Ir3Au (R-3m) / MVS / density of states N(E) averaged over approximately E<sub>F</sub> ± 0.2 eV: 0.781 states/eV per atom / ⟨v<sub>F</sub>⟩: 5.941 10⁵ m/s
Pd<sub>3</sub>Si (Pm-3m), in the Ni<sub>3</sub>Si lattice / r2SCAN / mean nearest-neighbour distance: 2.450 Å / avg. NN distance at the Pd site (12 neighbors): 2.450 Å
Nb3Cu (Pm-3n) / WC / calculated bandgap energy: 0.0 eV
LiFeCl<sub>6</sub> (P-1) / PBEsol / bulk modulus B: 23 GPa
TiAl3-type TaPt<sub>3</sub> / PBEsol / elastic-constant Debye temperature T<sub>D</sub>: 330.8 K
Pt<sub>2</sub>CuGa (I4/mmm) / r²SCAN+SOC / mean atomic volume: 14 Å3/atom
Ba2Cu2MnO2Se2 (I4/mmm) / PET-OMat-S (machine-learned potential) (remark: without LO-TO splitting) / maximum zone-center phonon frequency (no LO-TO splitting): 424 cm-1
Ba<sub>2</sub>SrSeO<sub>6</sub> (Fm-3m) / r2SCAN / mean atomic volume: 15 Å3/atom
Ge6STe5 (P-3m1) / PBEsol / second-order elastic constant C<sub>44</sub>: 67.06 GPa / ν (Hill average): 0.194 / polycrystalline longitudinal sound velocity: 4.317 km s⁻¹ / polycrystalline shear wave velocity: 2.660 km s⁻¹ / elastic-constant Debye temperature T<sub>D</sub>: 300.6 K
AgLaCu (P4/nmm) / HSE06 / formation energy: -0.1 eV/atom
Li2O (Pnma) / r2SCAN / calculated bandgap energy: 6.8 eV; vs expt.: Li2O (Fm-3m): optical gap = 6.6 eV (optical absorption)
2H-TaS2 (P63/mmc), -3% biaxial strain in the (0001) plane / rev-vdW-DF2 (remark: without LO-TO splitting) / maximum zone-center phonon frequency (no LO-TO splitting): 407 cm-1; vs expt.: unstrained TaS2 (2H, P63/mmc): highest zone-centre phonon = 404 cm⁻¹ (single crystal, 300 K, Raman spectroscopy)
MnOsAl (P4/nmm), -1% uniaxial strain along [100] / HSE06 / mean atomic volume: 12 Å3/atom
Zr<sub>2</sub>MgIn (Cmmm) / PET-OMAD-S (machine-learned potential) / bulk modulus B: 84 GPa
half-Heusler ZrPdSn / LDA / formation energy: -0.9 eV/atom
MgCoGe (P4/nmm), under biaxial strain of +1.5% in the (001) plane, other dimensions fixed / PBEsol / calculated bandgap energy: 0.0 eV
ZnCd<sub>3</sub>SeS<sub>2</sub>Te (Cm) / PET-OMat-S (machine-learned potential) / G<sub>H</sub>: 16.15 GPa / Young's modulus (Voigt–Reuss–Hill average): 43.43 GPa / maximum zone-centre vibrational frequency of the computational cell: 252.7 cm-1 / energy of mixing ΔE<sub>mix</sub> (reference states: Zn<sub>4</sub>SeS<sub>2</sub>Te and Cd<sub>4</sub>SeS<sub>2</sub>Te, both in space group Cm): 24.69 meV/atom / ν (Hill average): 0.345 / polycrystalline longitudinal sound velocity: 3.689 km s⁻¹
MgZn4Te5 (I-4) / PET-OMat-S (machine-learned potential) / mean atomic volume: 31 Å3/atom
HfSeH<sub>2</sub> (Pmn2<sub>1</sub>) / HSE06 / calculated bandgap energy: 0.6 eV
CrFeB<sub>2</sub> (Amm2) / HSE06 / calculated bandgap energy: 0.0 eV
V6Mo3Mn2Cr (Cmmm) / r2SCAN / formation energy: -0.1 eV/atom
CaIn2O4 (Fd-3m) / PBEsol / G<sub>H</sub>: 39.12 GPa / Young's modulus (Voigt–Reuss–Hill average): 106.8 GPa / second-order elastic constant C<sub>11</sub>: 160.3 GPa / second-order elastic constant C<sub>12</sub>: 116.7 GPa / second-order elastic constant C<sub>44</sub>: 57.84 GPa
Cd<sub>2</sub>SSe (P-4m2) / GW (G0W0 from HSE06) / calculated bandgap energy: 2.0 eV
Sn<sub>3</sub>S<sub>5</sub>Te (P31m) / rSCAN (remark: doubtful: it includes the strain energy of another functional's geometry) / formation energy: -0.4 eV/atom